chromium niobate (No. 65), uniaxial [010] strain of +2.25%, laterally clamped | hybrid DFT (HSE06) | highest spin magnetic moment among all atomic sites: 2.473 μ_B
LiMn3Co2O8 (No. 8) | DFT (r2SCAN) | highest spin magnetic moment among all atomic sites: 3.720 μ_B
LiCo2O3 (No. 15) | hybrid DFT (HSE06) | highest spin magnetic moment among all atomic sites: 2.589 μ_B
BaCuB2O5 (No. 5), (001) biaxial strain, ε = +4.5% | DFT-PBE | highest spin magnetic moment among all atomic sites: 0.593 μ_B | strain energy: 18.89 meV atom⁻¹ | average in-plane stress (tensile positive): 5.160 GPa
NaFeO2 (C2/m), +2.4% biaxial strain in the (100) plane | PW91+U | highest spin magnetic moment among all atomic sites: 4.183 μ_B; vs experiment: unstrained NaFeO2 (β, Pna21): ordered moment 4.2 μB (for Fe, 290 K)
ilmenite-type manganese metastannate (No. 148) | r²SCAN+rVV10 | highest spin magnetic moment among all atomic sites: 4.527 μ_B
Bi2RuFeO6 (No. 146) | hybrid DFT (HSE06) (remark: doubtful) | highest spin magnetic moment among all atomic sites: 4.151 μ_B
Na2MnV2O7 (No. 113) | PBE+U | highest spin magnetic moment among all atomic sites: 4.550 μ_B
vanadium(III) oxybromide, 2D form | DFT-PBEsol (remark: doubtful) | highest spin magnetic moment among all atomic sites: 1.477 μ_B
VSeO5 (Pnma) | DFT (r2SCAN) | highest spin magnetic moment among all atomic sites: 0.846 μ_B
K4Ni8Ga (No. 12) | DFT-PBE | highest spin magnetic moment among all atomic sites: 0.610 μ_B
VCd7Ge (Cmmm) | DFT-PBE | highest spin magnetic moment among all atomic sites: 2.400 μ_B
Zr2VRu3Si3 (No. 38), uniaxial [100] strain of -4.5%, laterally clamped | DFT-PBEsol (remark: doubtful) | highest spin magnetic moment among all atomic sites: 0.202 μ_B
LaVS4 (P2/m) | hybrid DFT (HSE06) | highest spin magnetic moment among all atomic sites: 1.644 μ_B
VTaO4 (P-4m2) | hybrid DFT (HSE06) | highest spin magnetic moment among all atomic sites: 1.887 μ_B
Ca3Fe2W2O12 (Pm) | DFT (r2SCAN) | highest spin magnetic moment among all atomic sites: 4.140 μ_B
Rb2KFeF6 (Fm-3m), on the lattice of Rb2KScF6 | DFT-PBEsol | highest spin magnetic moment among all atomic sites: 3.921 μ_B
H4FeO2Cl2 (No. 12), (010) biaxial strain, ε = +1.5% | PBEsol+U | highest spin magnetic moment among all atomic sites: 3.776 μ_B
perovskite potassium nickel trifluoride | HSEsol | highest spin magnetic moment among all atomic sites: 1.762 μ_B; vs experiment: ordered moment 2.2 μB (cubic, for Ni, 4.2 K)
nickel bromide (No. 166), (0001) biaxial strain, ε = +1.6% | vdW-DF-C09 | highest spin magnetic moment among all atomic sites: 1.361 μ_B | strain energy: 3.825 meV atom⁻¹ | average in-plane stress (tensile positive): 1.647 GPa; vs experiment: unstrained NiBr2 (CdCl2 type, R-3m): ordered moment 2 μB (for Ni)
MnAl2Te4 (No. 42) | DFT-PBEsol | highest spin magnetic moment among all atomic sites: 3.991 μ_B
sodium iron trifluoride (No. 63) | PBE+U | highest spin magnetic moment among all atomic sites: 3.657 μ_B; vs experiment: NaFeF3 (Pnma): ordered moment 4.25 μB (for Fe, at 2 K, by neutron diffraction, on a powder)
rutile FeF2 (P42/mnm), +3.38% shear strain between [110] and [001] | DFT-PBE | highest spin magnetic moment among all atomic sites: 3.313 μ_B | strain energy: 1.439 meV atom⁻¹ | tangential stress: 1.090 GPa; vs experiment: unstrained FeF2 (rutile, P42/mnm): ordered moment 3.93 μB (single crystal, for Fe, high-energy nonresonant magnetic x-ray diffraction)
pyrochlore Hg2Ni2OF6 | DFT (r2SCAN) | highest spin magnetic moment among all atomic sites: 1.760 μ_B